Tl3VO4 (Imm2); DFT-LDA; computed band gap: 2.3 eV
intermetallic Cu5Au5Sn2 (P2), 5 GPa; r2SCAN meta-GGA; N(E) within ~0.4 eV of EF: 0.271 states/eV per atom
CuP2MoSe6 (C2/m); rev-vdW-DF2; formation energy from the elements: -0.1 eV per atom
ZnGaF5 (Immm), -3% uniaxial strain along [100]; DFT (PBEsol) (remark: doubtful: two programs disagree under PBEsol); E_strain: 10.18 meV atom⁻¹
CdBe4S3Te2 (Imm2), +1.12% shear strain between [001] and [100]; HLE16; hole eff. mass (directional harmonic avg.): 0.557 mₑ
CaRuCoO6 (calcium ruthenium cobalt oxide) (P-31m); PET-OMat-S (machine-learned potential); lowest zone-center optical phonon frequency (negative if imaginary): 61.95 cm⁻¹
Pd3In (Pm-3m), +1.6% uniaxial strain along [111], other dimensions held; r2SCAN meta-GGA; N(E) within ~0.2 eV of EF: 0.765 states/eV per atom; ⟨vF⟩: 3.651 10⁵ m/s; E_strain: 2.988 meV atom⁻¹; axial stress under uniaxial loading (tensile positive): 3.728 GPa
Sr2HfNbO6 (strontium hafnium niobium oxide) (P4/mmm); MACE-MPA-0 (machine-learned potential); compression modulus: 162 GPa
LiNbO3-type ZnGeO3 (R3c), -1.6% biaxial strain in the (11-20) plane; r2SCAN meta-GGA; median optical transition energy: 10.64 eV; E_strain: 6.784 meV atom⁻¹; average of the two in-plane principal stresses (tension taken as positive): -6.936 GPa
Sn2HgSeTe2 (Imm2); AM05 (remark: doubtful: it includes the strain energy of another functional's geometry); formation energy from the elements: -0.2 eV per atom
lanthanum iodide, sheet; r2SCAN meta-GGA; computed band gap: 2.5 eV
C10H9BrN2O (P-1); rVV10; me*: 3.05 mₑ
paraelectric lithium tantalate; r²SCANh; volume per atom: 11 Å3/atom [expt.: LiTaO3 (R3c): volume 10.57 Å³/atom (293 K, diffraction)]
Pb2Zn3S5 (lead zinc sulfide) (R3m), 6 GPa; optB88-vdW; volume per atom: 23 Å3/atom
LaMgBi2 (I4/mmm); HSE06 hybrid DFT; computed band gap: 0.0 eV
orthorhombic lanthanum tantalate, applied [001]–[100] shear of +2.25%; HSE06 hybrid DFT; mean nearest-neighbour (NN) spacing: 2.019 Å; minimum first-shell distance around O: 1.901 Å; maximum first-shell bond length around oxygen: 2.080 Å